AlCoMn2 in F-43m, shear strain of +1.5% between the [110] and [001] directions; WC (remark: doubtful: the run may have ended in a false, metastable or unconverged electronic or spin state); net spin moment 1.86 μB per atom; vs observed: unstrained AlCoMn2 (F-43m): saturation moment per atom 0.4825 μB (polycrystal, spontaneous magnetisation from isotherms at 2 K up to 10 T)
InS in Fm-3m; LDA; near-Fermi-level density of states (DOS, window half-width ≈ 0.2 eV) 0.492 states/eV per atom; average electron speed at the Fermi level 7.873 10⁵ m/s
rock-salt NiO; sX-LDA (remark: not the ground state); highest spin moment of any atom 1.801 μB; vs observed: ordered moment 1.8 μB (for Ni, neutron diffraction)
Zn3PI3 in Pm, -3.6% uniaxial strain along [100]; r2SCAN; volume 29.4 Å^3/atom
MgSe2Te3Zn4 in R3m, -1% strain applied along the [1-100] axis; SevenNet-l3i5 (machine-learned potential); volume 28.0 Å^3/atom
Br4Cu2Fe in I-42m; PBEsol; net spin moment 0.00 μB per atom
Mg5Se2Te3 in R3m; HSE06; theoretical band gap E_g 2.63 eV
CuNiZr4 in Cmmm; MACE-MPA-0 (machine-learned potential) (remark: without LO-TO splitting); highest phonon wavenumber at q = 0 (without LO–TO splitting) 196 1/cm
SrAu2Si2 in I4/mmm; PBEsol; room-temperature resistivity 14.9 μΩ·cm
LiOSeY in R3m; r2SCAN; volume 17.5 Å^3/atom
Co2NiPt in I4/mmm, under biaxial strain of -1% in the (100) plane; rMS-RPBEl; near-Fermi-level density of states (DOS, window half-width ≈ 0.2 eV) 0.753 states/eV per atom; average electron speed at the Fermi level 4.031 10⁵ m/s; spin polarisation in the vicinity of the Fermi level -58.28 %; highest spin moment of any atom 1.965 μB
MgRhZn in Imma; HSE06; theoretical band gap E_g 0.00 eV
AsGa3P2 in I-4m2; PBEsol (remark: without LO-TO splitting); highest phonon wavenumber at q = 0 (without LO–TO splitting) 363 1/cm
BaGa2MgZn in I-4m2, +1% strain applied along the [110] axis; HSE06; theoretical band gap E_g 0.00 eV
CrCuTe4 in P2/m; PBEsol (remark: without LO-TO splitting); highest phonon wavenumber at q = 0 (without LO–TO splitting) 249 1/cm
FH2Na3 in Immm; PBEsol; lowest Γ-point phonon frequency excluding acoustic modes (imaginary reported as negative) 144.7 1/cm; average high-frequency dielectric constant 2.672; static refractive index n(0) averaged over directions 1.635
Ge2Sb2SnTe6 in R3m; r2SCAN+rVV10; unit cell dimension a 4.252 angstrom; lattice parameter c 64.50 angstrom; D_calc 6.282 g cm⁻³; mean NN distance 2.938 angstrom; minimum first-shell distance around Ge 2.814 angstrom; longest Ge bond length in the first coordination shell 2.816 angstrom
ordered Ga0.2Al0.8P in I-4; PBEsol; average high-frequency dielectric constant 8.730; static refractive index n(0) averaged over directions 2.955
Au5Ba in F-43m; PET-MAD-S 1.6 (machine-learned potential); formation enthalpy -0.41 eV atom⁻¹
AlBaGaSe4 in P4/nbm; HSE06 (remark: without LO-TO splitting); highest phonon wavenumber at q = 0 (without LO–TO splitting) 402 1/cm
AsNaTe2 in R-3m; vdW-DF-cx; Debye temperature Θ_D from the average sound velocity 202.9 K
InRbS4Y2 in P-6m2, under biaxial strain of +1% in the (11-20) plane; r2SCAN (remark: without LO-TO splitting); highest phonon wavenumber at q = 0 (without LO–TO splitting) 309 1/cm
hexagonal-diamond Ge in P63/mmc; vdW-DF3-opt2; lowest Γ-point phonon frequency excluding acoustic modes (imaginary reported as negative) 36.96 1/cm
Al4CaCuGe2 in R-3m, in the CaAuAl4Ge2 lattice; PBEsol; lowest Γ-point phonon frequency excluding acoustic modes (imaginary reported as negative) 73.90 1/cm
BGa3P4 in R3m, ε = +2% along [0001], all other strain components zero; rVV10; strain energy per atom 4.499 meV atom⁻¹; uniaxial tensile stress (negative in compression) 3.859 GPa
TiTaAu in P4/nmm; HISS+SOC; theoretical band gap E_g 0.00 eV
LiGaSe2 in P-4m2; SevenNet-l3i5 (machine-learned potential); shear modulus (VRH average) 15.55 GPa; polycrystalline Young's modulus (Hill) 40.79 GPa; elastic stiffness coefficient c11 72.23 GPa; elastic stiffness coefficient c12 13.61 GPa; elastic stiffness coefficient c13 25.33 GPa; elastic stiffness coefficient c33 52.68 GPa
As2RbTa in I-42d; rSCAN; m_e* 0.52 mₑ
CdZnSe2 in Pmn21; HSE03; theoretical band gap E_g 1.64 eV; vs observed: CdZnSe2 (alloy, F-43m): band gap 2.1 eV (experimental value quoted from Adachi's 2009 compilation)
Br6LuNa3 in R3; r2SCAN; lowest Γ-point phonon frequency excluding acoustic modes (imaginary reported as negative) 49.84 1/cm; average high-frequency dielectric constant 2.904; static refractive index n(0) averaged over directions 1.704; n_e − n_o 0.004
AuMg5 in P4/mmm; MS-B86bl; formation enthalpy -0.22 eV atom⁻¹
HgS4TeZn4 in P1; PBEsol; formation enthalpy -0.61 eV atom⁻¹